- WCo7 (P4/mmm): vdW-DF-C09 density of states within about 0.2 eV of the Fermi energy 1.026 states/eV per atom, spin polarisation of the electronic states near the Fermi level -47.81 %, largest on-site spin moment 1.769 μ_B
- NbCuBr2F (P2/m, monoclinic): DFT-PBEsol (remark: doubtful: a missing or small moment may come from starting with too little spin, or none) density of states within about 0.2 eV of the Fermi energy 0.803 states/eV per atom
- lanthanum tristannide (Pm-3m, cubic), on the lattice of LaPb3: PBE+D3 density of states within about 0.2 eV of the Fermi energy 0.609 states/eV per atom, GH 19.64 GPa, Young's modulus E in the Hill approximation 50.63 GPa, C11 58.84 GPa, C12 30.54 GPa, C44 24.47 GPa [measured: unstrained LaSn3 (Pm-3m): Young's modulus 64 GPa (nanoindentation), C11 70.5 GPa (295 K, inelastic neutron scattering), C12 42 GPa (295 K, inelastic neutron scattering), C44 33.5 GPa (295 K, inelastic neutron scattering)]
- B1 erbium monosulfide, +2.4% uniaxial strain along [001], other dimensions held: DFT-PBE (remark: not the ground state) density of states within about 0.2 eV of the Fermi energy 3.663 states/eV per atom, Fermi-surface average of vF 0.595 10⁵ m/s, spin polarisation of the electronic states near the Fermi level -94.29 %, largest on-site spin moment 2.295 μ_B, E(ε) − E(0) 6.249 meV per atom, σ (uniaxial, tension positive) 3.770 GPa
- fcc metallic silver: DFT-PBEsol density of states within about 0.2 eV of the Fermi energy 0.263 states/eV per atom, Fermi-surface average of vF 14.20 10⁵ m/s, GH 34.82 GPa, Young's modulus E in the Hill approximation 95.14 GPa, C11 143.0 GPa, C12 106.0 GPa [measured: shear modulus 30.3 GPa (fcc), Young's modulus 83 GPa (polycrystal, annealed, commercial purity), C11 123 GPa, C12 92 GPa (cubic, single crystal, 298 K, adiabatic)]
- Ag4PdNiSn2 (Pm): revTPSS density of states within about 0.2 eV of the Fermi energy 0.403 states/eV per atom
- fcc metallic rhodium: DFT (LDA) density of states within about 0.2 eV of the Fermi energy 1.279 states/eV per atom, Fermi-surface average of vF 6.179 10⁵ m/s
- FeCo3 (Pm-3m): DFT-PBE density of states within about 0.2 eV of the Fermi energy 1.019 states/eV per atom, spin polarisation of the electronic states near the Fermi level -68.08 %, largest on-site spin moment 2.605 μ_B, total energy with respect to the Pmm2 structure -32.22 meV per atom
- Ba2CdGeO5 (Pmm2, orthorhombic), at 12 GPa: LAK density of states within about 0.2 eV of the Fermi energy 0.151 states/eV per atom
- isoferroplatinum (Pt3Fe): DFT-PBE (remark: not the ground state) density of states within about 0.2 eV of the Fermi energy 1.075 states/eV per atom, Fermi-surface average of vF 3.221 10⁵ m/s, spin polarisation of the electronic states near the Fermi level -34.28 %, largest on-site spin moment 3.133 μ_B [measured: ordered moment 3.3 μB (for Fe, neutron diffraction)]
- NbMn (Cmmm): DFT-PBE density of states within about 0.2 eV of the Fermi energy 1.094 states/eV per atom, Fermi-surface average of vF 3.937 10⁵ m/s, spin polarisation of the electronic states near the Fermi level 35.63 %, largest on-site spin moment 0.775 μ_B
- TaV2NbSi4 (Pmmm, orthorhombic), at 4 GPa: DFT-PBEsol density of states within about 0.2 eV of the Fermi energy 0.620 states/eV per atom
- Fe3Co2Ni (Cmmm, orthorhombic): DFT-PBE density of states within about 0.2 eV of the Fermi energy 0.990 states/eV per atom, spin polarisation of the electronic states near the Fermi level -72.41 %, largest on-site spin moment 2.738 μ_B
- Sn3Ge2C (Imm2, orthorhombic): PBE+SOC density of states within about 0.2 eV of the Fermi energy 0.103 states/eV per atom
- La2Co3 (Cmce, orthorhombic), +1% biaxial strain in the (001) plane: DFT-PBE density of states within about 0.2 eV of the Fermi energy 0.955 states/eV per atom, spin polarisation of the electronic states near the Fermi level -27.43 %, largest on-site spin moment 0.869 μ_B, E(ε) − E(0) 0.336 meV per atom, average of the two in-plane principal stresses (tension taken as positive) 0.306 GPa [measured: unstrained La2Co3 (Cmce): ordered moment 0.35 μB (powder, for Co, neutron diffraction)]
- LaHfCoAu (Amm2, orthorhombic): DFT-r2SCAN density of states within about 0.2 eV of the Fermi energy 0.755 states/eV per atom, Fermi-surface average of vF 3.645 10⁵ m/s
- Co (Im-3m): DFT-r2SCAN density of states within about 0.2 eV of the Fermi energy 0.939 states/eV per atom, Fermi-surface average of vF 5.011 10⁵ m/s, spin polarisation of the electronic states near the Fermi level -72.01 %, largest on-site spin moment 2.000 μ_B [measured: Co (Im-3m): ordered moment 1.7 μB (film, for Co)]
- Cu3PAs (P-6m2, hexagonal), at 4 GPa: DFT-PBE density of states within about 0.2 eV of the Fermi energy 0.732 states/eV per atom
- GeZnS2 (P4mm, tetragonal), at 6 GPa: rev-vdW-DF2 density of states within about 0.2 eV of the Fermi energy 0.268 states/eV per atom, Fermi-surface average of vF 4.626 10⁵ m/s
- HfZrSnTe6 (P3m1, trigonal): DFT (LDA) density of states within about 0.2 eV of the Fermi energy 0.371 states/eV per atom
- Y2GaAs3 (P-6m2): DFT-PBE (remark: doubtful) density of states within about 0.2 eV of the Fermi energy 0.294 states/eV per atom
- cobalt tetraphosphide (Immm, orthorhombic), at 3 GPa: SCAN density of states within about 0.2 eV of the Fermi energy 0.456 states/eV per atom
- GeNiSi (F-43m, cubic), +2% biaxial strain in the (001) plane, other dimensions held: DFT-PBE density of states within about 0.2 eV of the Fermi energy 0.365 states/eV per atom, Fermi-surface average of vF 7.487 10⁵ m/s, E(ε) − E(0) 9.447 meV per atom, average of the two in-plane principal stresses (tension taken as positive) 4.866 GPa
- Cd3Zn3Ga2 (Amm2, orthorhombic): rev-vdW-DF2 (remark: doubtful) density of states within about 0.2 eV of the Fermi energy 0.274 states/eV per atom
- Zr2Ge2TeO (P4mm): DFT-PBEsol (remark: doubtful) density of states within about 0.2 eV of the Fermi energy 0.170 states/eV per atom
- Pb2CGe (P-4m2, tetragonal): DFT-PBE density of states within about 0.2 eV of the Fermi energy 0.366 states/eV per atom
- NaZn4Bi2 (R-3m, rhombohedral), on the lattice of NaAg4Bi2: DFT-PBE density of states within about 0.2 eV of the Fermi energy 0.326 states/eV per atom
- CSi3 (P3m1, trigonal): LAK density of states within about 0.2 eV of the Fermi energy 0.149 states/eV per atom
- HfCoSi (F-43m), -2.25% biaxial strain in the (110) plane, other dimensions held: DFT (LDA) density of states within about 0.2 eV of the Fermi energy 1.692 states/eV per atom, Fermi-surface average of vF 1.624 10⁵ m/s, spin polarisation of the electronic states near the Fermi level -8.98 %, largest on-site spin moment 0.238 μ_B
- GaAl (R-3m), +1.5% biaxial strain in the (10-10) plane: DFT (LDA) density of states within about 0.2 eV of the Fermi energy 0.396 states/eV per atom, average of the two in-plane principal stresses (tension taken as positive) 1.072 GPa
- half-Heusler MgCuSb, +1.5% biaxial strain in the (001) plane, other dimensions held: WC density of states within about 0.2 eV of the Fermi energy 0.149 states/eV per atom
- NiAl2 (I4/mmm, tetragonal), -1% biaxial strain in the (001) plane: DFT (LDA) density of states within about 0.2 eV of the Fermi energy 0.267 states/eV per atom, Fermi-surface average of vF 7.922 10⁵ m/s